First-principles data

compound & space group & system & method & volume per atom [Å³/atom] & experiment \\
\hline
SnS3 & P4/mmm, #123 & - & DFT-PBEsol & 19.9 & - \\
AgZnAsO4 & I-4 & -0.75% biaxial strain in the (001) plane & MACE-MPA-0 (machine-learned potential) & 15.6 & - \\
Co2Ru2YLaB4 & C222, #21 & - & DFT (r2SCAN) & 13.9 & - \\
Ba2Cu2STeSe & Cm & -1% biaxial strain in the (001) plane & hybrid DFT (HSE06) & 26.1 & - \\
HgCaI2 & R-3m, #166 & +4.5% (11-20) biaxial strain & rev-vdW-DF2 & 45.6 & - \\
NbPt & P4/mmm & - & BEEF-vdW & 16.5 & - \\
GaB2NAs2 & P3m1, #156 & - & MS0 & 13.1 & - \\
Zn3Mg3S2Te3Se & Cm, #8 & uniaxially strained by -1% along [010] & PET-OMat-S (machine-learned potential) & 27.0 & - \\
KLaF4 & P4/mmm & - & DFT-PBEsol & 16.8 & - \\
Sr3BaSbBr5 & Imm2, #44 & - & BEEF-vdW & 39.4 & - \\
Ge2SnS2Te & P3m1, #156 & - & HSEsol+SOC & 23.4 & - \\
B11 TiAg & P4/nmm & +1.6% uniaxial strain along [110] & DFT (r2SCAN) & 17.2 & unstrained TiAg (P4/mmm): volume 17.17 Å³/atom (diffraction) \\
Al2Pd4TiSc & P4/mmm, #123 & - & BLYP & 16.5 & - \\
ordered Ta0.5Nb0.5Pd & P4mm, #99 & - & DFT (r2SCAN) & 16.5 & - \\
PtAg & P-3m1 & - & r²SCAN+SOC & 16.1 & - \\
Al2Ga2N3As & P3m1, #156 & pressure: 5 GPa & DFT-PBEsol & 12.7 & - \\